Simulation summary

MACE-MPA-0 (machine-learned potential) run on Ti3Co2Cu in P-3m1 finished: elastic stiffness c44 = 29.89 GPa, Poisson's ratio (Hill) = 0.394, isotropic aggregate VP = 5.436 km s⁻¹, transverse acoustic velocity vT in polycrystalline form = 2.275 km s⁻¹, Debye temperature from elastic constants = 321.0 K
optB88-vdW run on Ba2BiNbO6 in I4/m, on the lattice of Ba2TlNbO6 finished: calculated Eg^dir = 2.104 eV [experiment: Ba2BiNbO6 (double perovskite, R-3): smallest direct gap = 3.24 eV (film, UV-vis transmission and reflection)]
PET-OMat-S (machine-learned potential) run on V3Pd in Pm-3m finished: E_form = 0.02 eV atom⁻¹
rMS-RPBEl run on Ta2NbB6 in R-3m finished: density of electronic states g(E) within roughly 0.2 eV on either side of the Fermi level = 0.328 states/eV per atom
PBEsol+DMFT run on IrMn3Ag2 in Pm, -3% biaxial strain in the (001) plane, other dimensions held finished: maximum long-time d-shell magnetic moment in the paramagnetic phase = 3.527 μ_B, instantaneous d-shell moment (maximum over sites) = 3.687 μ_B
SevenNet-l3i5 (machine-learned potential) run on SrSi4O9 in P-6c2 finished: B0 = 134 GPa
HSE06+D3(BJ) run on C16H20Te2 in P-1 finished: lowest q = 0 optical phonon frequency ν_opt (minus sign if imaginary) = 32.75 1/cm
DFT (r2SCAN) run on LiNbIrTl in F-43m finished: lowest q = 0 optical phonon frequency ν_opt (minus sign if imaginary) = 146.1 1/cm
AK13 run on GeF4 in I-43m finished: median optical transition energy = 15.38 eV
PBEsol+DMFT run on CrNi2Ga in Pm-3m (remark: not the ground state) finished: maximum long-time d-shell magnetic moment in the paramagnetic phase = 3.202 μ_B, instantaneous d-shell moment (maximum over sites) = 3.517 μ_B
DD-PBE0 run on Na5CuO2Te in P4/mmm finished: calculated Eg^dir = 3.509 eV
AM05 run on B5P2AsSb2 in P1, P1 order with 56% unlike pairs finished: me* = 0.29 m_e